Al2SeSH2 (P1) / r2SCAN (remark: doubtful) / mean electron effective mass 0.74 m_e
PdSe2 (Pnnm) / MS0 / volume 20.4 Å³/atom; vs experiment: PdSe2 (Pbca): volume = 21.20 Å³/atom (diffraction)
ordered InSe0.5S0.5 (P2/m) / WC / computed band gap 1.25 eV
BaMgAl3 (I-4m2), on the lattice of BaMgGa3 / HSE06 / computed band gap 0.00 eV